Simulation summary

## Ag3SBr (space group Cmcm, No. 63)
r2SCANh results
calculated minimum direct band gap: 1.46 eV
calculated band-gap energy (incl. SOC): 1.41 eV
density: 6.39 g/cm³
energy above the lowest-energy combination of other phases: 28 meV atom⁻¹
experimental value: Ag3SBr (cubic anti-perovskite, Pm-3m): band gap = 0.97 eV (film, photothermal deflection spectroscopy)

## Mg16Co3O19 (space group R-3, No. 148)
HSE06 results
calculated minimum direct band gap: 4.45 eV
density: 4.07 g/cm³
energy above the lowest-energy combination of other phases: 5 meV atom⁻¹

## NiGa2O4 (space group P4122)
HSE06 results
calculated minimum direct band gap: 3.70 eV
density: 6.17 g/cm³
energy above the lowest-energy combination of other phases: -48 meV atom⁻¹
experimental value: NiGa2O4 (alloy, Fd-3m): band gap = 3.8 eV (film, spectroscopic ellipsometry)

## GeS2 (space group Pm, No. 6)
HSE06 results
calculated minimum direct band gap: 0.73 eV

## delafossite AgInO2 (space group R-3m, No. 166)
HSE06 results
calculated minimum direct band gap: 2.52 eV
calculated band-gap energy (incl. SOC): 1.61 eV
experimental value: smallest direct gap = 3.0 eV (3-layer polytype, powder, diffuse reflectance), band gap = 2.0 eV

## Sc2GeSe4 (space group Fd-3m, No. 227)
HSE06 results
calculated minimum direct band gap: 1.29 eV
calculated band-gap energy (incl. SOC): 1.21 eV

## Lu3BiS6 (space group C2/m)
HSE06 results
calculated minimum direct band gap: 2.54 eV

## ordered Mg0.5Cd0.5SiAs2 (space group I-4, No. 82)
HSE06 results
calculated minimum direct band gap: 1.91 eV
calculated band-gap energy (incl. SOC): 1.83 eV
density: 4.32 g/cm³
energy above the lowest-energy combination of other phases: -2 meV atom⁻¹

## AgAl2F7 (space group Imma, No. 74)
HSE06 results
calculated minimum direct band gap: 4.99 eV

## Dy6OsO12 (space group R-3, No. 148)
HSE06 results
remark: 4f levels left out
calculated minimum direct band gap: 1.37 eV

## Ca2HfZrN4 (space group P2/m)
HSE06 results
calculated minimum direct band gap: 1.41 eV
calculated band-gap energy (incl. SOC): 1.37 eV

## OsTe2 (space group Pnnm, No. 58)
HSE06 results
calculated minimum direct band gap: 1.61 eV
calculated band-gap energy (incl. SOC): 1.07 eV

## Cs2AgAsTe4 (space group Fddd, No. 70)
HSE06 results
calculated minimum direct band gap: 0.38 eV
calculated band-gap energy (incl. SOC): 0.31 eV

## KBa2O(AsO4) (space group I4/mcm, No. 140)
HSE06 results
calculated minimum direct band gap: 3.75 eV
density: 4.88 g/cm³
energy above the lowest-energy combination of other phases: 55 meV atom⁻¹

## Y3Al3Ti2O12 (space group Ia-3d, No. 230)
HSE06 results
calculated minimum direct band gap: 2.63 eV
calculated band-gap energy (incl. SOC): 2.63 eV

## CuAlPo2 (space group I-42d, No. 122)
HSE06 results
calculated minimum direct band gap: 0.64 eV
calculated band-gap energy (incl. SOC): 0.00 eV

## ordered Sr0.5Ca0.5S (space group R-3m, No. 166)
HSE06 results
calculated minimum direct band gap: 4.11 eV
calculated band-gap energy (incl. SOC): 3.38 eV

## Cs3Ga2AsSe3 (space group Pnma, No. 62)
HSE06 results
calculated minimum direct band gap: 2.30 eV
calculated band-gap energy (incl. SOC): 2.30 eV

## W(NH3)O3 (space group Pc)
HSE06 results
calculated minimum direct band gap: 3.42 eV

## Ag2BeO4 (space group P4/nmm, No. 129)
r2SCAN+rVV10 results
calculated minimum direct band gap: 1.16 eV

## LiMgAlP2 (space group P21/c)
HSE06 results
calculated minimum direct band gap: 2.38 eV

## MgTa2N4 (space group Cmcm, No. 63)
HSE06 results
calculated minimum direct band gap: 1.86 eV
calculated band-gap energy (incl. SOC): 1.29 eV

## Li2Mo3S4 (space group R-3, No. 148)
HSE06 results
calculated minimum direct band gap: 2.31 eV
calculated band-gap energy (incl. SOC): 2.20 eV

## Ag2CuAsO4 (space group P1, No. 1)
HSE06 results
calculated minimum direct band gap: 1.70 eV
calculated band-gap energy (incl. SOC): 1.07 eV

## NaCdInI2Br2 (space group Pnma, No. 62)
HSE06 results
calculated minimum direct band gap: 2.98 eV
calculated band-gap energy (incl. SOC): 2.72 eV

## Bi2CrGeO8 (space group P2_1/m, No. 11)
r²SCAN results
calculated minimum direct band gap: 2.13 eV

## CuMg2O3 (space group C2/m)
HSE06 results
calculated minimum direct band gap: 3.57 eV
density: 4.70 g/cm³
energy above the lowest-energy combination of other phases: 44 meV atom⁻¹

## wurtzite MgTe (space group P6_3mc, No. 186)
HSE06 results
calculated minimum direct band gap: 3.36 eV
experimental value: band gap = 3.49 eV (β, wurtzite, direct)

## Ca3Mg3Te2O12 (space group P1, No. 1)
HSE06 results
calculated minimum direct band gap: 5.33 eV

## Li2BeO2 (space group P2_1/c, No. 14)
HSE06 results
calculated minimum direct band gap: 7.56 eV

## KLiGe2O5 (space group P2_1/c, No. 14)
HSE06 results
calculated minimum direct band gap: 5.13 eV
calculated band-gap energy (incl. SOC): 5.13 eV
density: 3.43 g/cm³
energy above the lowest-energy combination of other phases: 11 meV atom⁻¹

## KS9 (space group P2_1, No. 4)
HSE06 results
calculated minimum direct band gap: 2.58 eV